RbHPO3F (P21/c): calculated and measured properties

### Volume
| source | value | notes |
|---|---|---|
| DFT (r2SCAN) | 15.17 Å³/atom | calculated |
| expt. | 15.12 Å³/atom | diffraction |